DFT results

[PBE+D3(BJ)] Al2AsPS4Se4 (space group P2), 1 + 1 superlattice: calculated band gap = 1.3 eV
[LDA] AgAlCuPt (space group P4/mmm), 1 + 1 superlattice: formation energy = -0.4 eV/atom
[r²SCAN+D3(BJ)] GaSb, sheet: work function = 4.4 eV
[rev-vdW-DF2] molybdenum(IV) telluride, free-standing 2D crystal, two layers, parallel, Te over Mo (remark: doubtful): electron affinity = 4.1 eV
[optB86b-vdW] indium(II) telluride, free-standing 2D crystal, two layers, parallel, Te over a hollow (remark: doubtful): electron affinity = 4.2 eV
[PW91] Ni2Cu2AlIn (space group P3m1), 2 + 2 superlattice: volume = 14 Å³/atom
[r2SCAN] Al3As4Ga3Sb2 (space group Pm), 1 + 1 superlattice (remark: doubtful: the gap is so narrow that the bands may be inverted): hole mass (harmonic mean over directions) = 0.142 m_e
[PBE] Co3FeNi3Ru (space group P-4m2), 1 + 1 superlattice: volume = 11 Å³/atom
[PBE] Al2PSb (space group R3m): formation energy = -0.3 eV/atom
[PBE] BaP2 (space group P6/mmm): density = 4.474 g/cm³, mean distance to the nearest neighbour = 2.784 Å, lattice constant a = 4.294 Å, lattice constant c = 4.631 Å, mean distance from P to its 3 nearest neighbours = 2.479 Å
[PBEsol] strontium magnesium tetrafluoride (space group P4/mmm): volume = 13 Å³/atom [experimental value: SrMgF4 (P21): volume = 13.20 Å³/atom (150 K, diffraction)]
[MACE-MPA-0 (machine-learned potential)] C2Hf3N2Zr3 (space group R3), 2 + 2 superlattice: shear modulus (Hill average) = 97.31 GPa, Young's modulus (Hill average) = 251.4 GPa
[PBE] Au6MgSc (space group P-3m1), 2 + 2 superlattice: volume = 18 Å³/atom
[PBE] Mg4S2SeTe (space group Pm) (remark: doubtful): hole mass (harmonic mean over directions) = 0.558 m_e
[SevenNet-0 (machine-learned potential)] CrFe (space group Pm-3m), 1 + 1 superlattice: formation energy = 0.0 eV/atom
[PET-OMAD-S+D3(BJ) (machine-learned potential)] MgS6Si2Zn (space group P1), 1 + 1 superlattice: formation energy = -0.9 eV/atom